Simulation summary

At the DFT-PBE level, NaSb (space group P4/mmm, tetragonal) (fixed NaBi cell) shows a computed band gap of 0.00 eV. Experiment gives unstrained NaSb (monoclinic, P21/c) a band gap of 0.8 eV (approximate).
At the DFT-PBE level, Tl₂PbSnI₆ (space group P4/mmm, tetragonal) (fixed Cs₂PbSnI₆ cell) shows a computed band gap of 0.85 eV.
According to DFT-PBEsol, PtCu₄ (space group R3̄m, rhombohedral) (biaxially strained by +1.5% in the (0001) plane) has a computed band gap of 0.00 eV.
According to optB88-vdW, BeFeNi₂ (space group P4/mmm, tetragonal) (biaxially strained by +0.75% in the (001) plane) has a computed band gap of 0.00 eV.
At the DFT-PBEsol level, ordered Si₀.₁Ge₀.₉ (space group Imm2, orthorhombic) ((100) biaxial strain, ε_∥ = -1.5%, ε_⊥ = 0) shows a computed band gap of 0.16 eV.
At the LDA (VWN)+SOC level, TaN (tantalum nitride) (space group P6̄m2, hexagonal) (fixed WN cell) shows a computed band gap of 0.00 eV. Measurements on unstrained TaN (ε, hexagonal, P-62m) find a band gap of 0 eV (a metal, no gap).
At the optB88-vdW level, Y₂Re₄SiGeC₂ (space group Amm2, orthorhombic) (pressurized to 6 GPa) shows a computed band gap of 0.00 eV.
According to DFT-PBE, Ti3VSi2Ge2 (space group Pmmm) (+1.6% biaxial strain in the (001) plane) has a computed band gap of 0.00 eV.
According to PBE0, SnO₂ (tin dioxide) (space group P3₁21, trigonal) (biaxially strained by +0.5% in the (101̄0) plane) (remark: doubtful: the k-points may have missed a band edge, or a crossing of bands) has a computed band gap of 4.17 eV. Measurements on unstrained SnO2 (P42/mnm) find a band gap of 3.6 eV (bulk).
According to WC, Sc₂InN₃ (space group I4/mmm, tetragonal) has a computed band gap of 0.47 eV.
At the LAK level, Mo₄S₃Se₃Te₂ (space group Pm, monoclinic) shows a computed band gap of 0.66 eV.
According to SCAN, PbAl2ZrO6 (space group R32) (on the lattice of BaAl2ZrO6) has a computed band gap of 2.65 eV.
At the DFT-PBE level, ordered Ge₀.₂Si₀.₈C (space group I4̄, tetragonal) (uniaxially strained by -1% along [110]) shows a computed band gap of 1.37 eV.
According to DFT-r2SCAN, CoNi₆Cu (space group P4/mmm, tetragonal) (uniaxially strained by +1.6% along [001]) has a computed band gap of 0.00 eV.
At the DFT-r2SCAN level, PbTiO₃ (lead titanate) (space group R3m, rhombohedral) shows a computed band gap of 2.44 eV.
According to optB88-vdW, TiGeSi (space group Fdd2, orthorhombic) has a computed band gap of 0.00 eV.
At the DFT-PBEsol level, Sn₂GeSeTe₂ (space group P3̄m1, trigonal) ((0001) biaxial strain, ε_∥ = +1.6%, ε_⊥ = 0) shows a computed band gap of 0.00 eV.
According to GW (G0W0@PBE), MoSSe (space group P-3m1) (-1.5% biaxial strain in the (0001) plane) (remark: doubtful) has a computed band gap of 1.08 eV. In the lab, MoSSe (Janus 1H monolayer, P3m1) shows an optical gap of 1.75 eV (monolayer, 77 K, photoluminescence).
According to HSEsol, TiSiO₄ (titanium orthosilicate) (space group P4̄2₁m, tetragonal) has a computed band gap of 3.24 eV.
According to DFT (LDA), MoVSn2Se8 (space group Pm) (-0.8% biaxial strain in the (001) plane) has a computed band gap of 0.00 eV.
At the DFT-HSE06 level, KNbCl₆ (potassium hexachloroniobate(V)) (space group F4̄3m, cubic) (biaxially strained by +0.8% in the (001) plane) shows a computed band gap of 3.03 eV.
According to RPBE, Ge5Si (space group P3m1) (-2% biaxial strain in the (0001) plane) has a computed band gap of 0.29 eV.
At the DFT-r2SCAN level, ordered Sn₀.₅Si₀.₅O₂ (space group P4̄2₁m, tetragonal) shows a computed band gap of 2.40 eV.
According to HSE06@PBE, Al₂TaNbO₈ (space group Pnc2, orthorhombic) has a computed band gap of 4.98 eV.